Calculated properties

Q: What does PET-OMat (a learned potential that was trained on PBE), at its own relaxed structure and not DFT's give for hexagonal Ti5Si3?
A: The atomic volume is 15 Å³ per atom.
When it is measured, the volume is 15.57 Å³/atom (diffraction).

Q: What does AM05 give for zircon DyVO4?
A: The atomic volume is 13 Å³ per atom.
In experiments on it, the volume is 13.42 Å³/atom (diffraction).

Task: estimate the r2SCAN+rVV10 result for Ga2Sn2S5 (Pna21, #33).
Answer: atomic volume 23 Å³ per atom
In the lab, it shows a volume of 23.33 Å³/atom (diffraction).

Task: estimate the r²SCAN result for TeCl4 (C2/c, #15).
Answer: atomic volume 32 Å³ per atom
When it is measured, the volume is 29.59 Å³/atom (173 K, diffraction).

Q: What does rVV10 give for GdRu2 (P63/mmc, #194)?
A: The atomic volume is 18 Å³ per atom.

Q: What does GGA-PBEsol give for filled skutterudite CeFe4P12 (Im-3, #204)?
A: The atomic volume is 13 Å³ per atom.

Task: estimate the vdW-DF-cx result for CoSb3 (Im-3).
Answer: atomic volume 23 Å³ per atom
Experimentally, CoSb3 (Im-3) has a volume of 23.05 Å³/atom (diffraction).

Q: What does r2SCAN+D4 give for AgAsSe2 (R-3m, #166)?
A: The atomic volume is 21 Å³ per atom.
When AgAsSe2 (R-3m) is measured, the volume is 22.54 Å³/atom (diffraction).

Q: What does r2SCANh give for cubic Laves phase HoPt2?
A: The atomic volume is 18 Å³ per atom.
In the lab, HoPt2 (Fd-3m) shows a volume of 18.19 Å³/atom (diffraction).

Task: estimate the r2SCAN+rVV10 result for Pd2Si (P-62m, #189).
Answer: atomic volume 14 Å³ per atom
Measurements on it find a volume of 13.94 Å³/atom (diffraction).

Task: estimate the r2SCANh result for IrSe2 (Pnma).
Answer: atomic volume 20 Å³ per atom
Measurements on it find a volume of 19.35 Å³/atom (diffraction).

Task: estimate the HSE06+D3 result for Cu2Sb (P4/nmm).
Answer: atomic volume 15 Å³ per atom
Measurements on it find a volume of 16.28 Å³/atom (diffraction).

Task: estimate the HSE result for GdIr2 (Fd-3m).
Answer: atomic volume 18 Å³ per atom
Experiment gives it a volume of 17.93 Å³/atom (diffraction).

Task: estimate the HSE06+D3 result for EuGa2Se4 (Fddd, #70).
Answer: atomic volume 25 Å³ per atom
Experiment gives it a volume of 26.18 Å³/atom (diffraction).

Task: estimate the LAK result for SrFe12O19 (P63/mmc, #194).
Answer: atomic volume 11 Å³ per atom
In the lab, it shows a volume of 10.81 Å³/atom (293 K, diffraction).

Task: estimate the HSE06+D3 result for chalcopyrite MnGeP2 (remark: D3 may have made this false).
Answer: atomic volume 20 Å³ per atom

Q: What does optB86b-vdW give for CsHoZnTe3 (Cmcm, #63)?
A: The atomic volume is 35 Å³ per atom.
In the lab, it shows a volume of 35.31 Å³/atom (153 K, diffraction).

Task: estimate the r2SCANh result for chalcopyrite ZnGeAs2 (I-42d).
Answer: atomic volume 22 Å³ per atom
Experimentally, it has a volume of 22.40 Å³/atom (diffraction).

Task: estimate the SCAN result for rutile MnF2 (P42/mnm, #136).
Answer: atomic volume 13 Å³ per atom
As measured, it has a volume of 13.10 Å³/atom (diffraction).

Task: estimate the BLYP result for B2 TiRu (Pm-3m, #221).
Answer: atomic volume 15 Å³ per atom
As measured, it has a volume of 14.47 Å³/atom (diffraction).

Task: estimate the HSE result for rock-salt AgBr (Fm-3m, #225).
Answer: atomic volume 25 Å³ per atom
Measurements on it find a volume of 24.04 Å³/atom (diffraction).

Task: estimate the PET-OMATPES (a learned potential that was trained on r2SCAN), at its own relaxed structure and not DFT's result for cubic Laves phase ScCo2.
Answer: atomic volume 14 Å³ per atom
As measured, ScCo2 (Fd-3m) has a volume of 13.63 Å³/atom (diffraction).

Task: estimate the rVV10 result for CaZn2N2 (P-3m1, #164).
Answer: atomic volume 13 Å³ per atom

Task: estimate the revPBE result for Zr2InC MAX phase.
Answer: atomic volume 19 Å³ per atom

Task: estimate the HSE06+D3 result for BiCuOSe (P4/nmm, #129).
Answer: atomic volume 16 Å³ per atom

Task: estimate the HSE result for TlGaTe2 (I4/mcm, #140).
Answer: atomic volume 32 Å³ per atom
When TlGaTe2 (I4/mcm) is measured, the volume is 30.48 Å³/atom (diffraction).

Task: estimate the GGA-PBE result for NaCl-type YSb.
Answer: atomic volume 30 Å³ per atom
As measured, it has a volume of 29.28 Å³/atom (diffraction).

Q: What does GGA-PBEsol give for RuO2 (P42/mnm, #136)?
A: The atomic volume is 10 Å³ per atom.
Measurements on RuO2 (P42/mnm) find a volume of 10.46 Å³/atom (diffraction).

Task: estimate the r2SCAN-L result for Ru2Si3 (Pbcn).
Answer: atomic volume 14 Å³ per atom
In experiments on it, the volume is 13.45 Å³/atom (diffraction).

Q: What does BEEF-vdW give for chalcopyrite ZnSnP2 (I-42d)?
A: The atomic volume is 24 Å³ per atom.

Q: What does AM05 give for GdRh2 (Fd-3m, #227)?
A: The atomic volume is 17 Å³ per atom.

Task: estimate the OFR2 result for Na2ZnSn2S6 (Fdd2, #43).
Answer: atomic volume 25 Å³ per atom
Experiment gives Na2ZnSn2S6 (Fdd2) a volume of 25.28 Å³/atom (293 K, diffraction).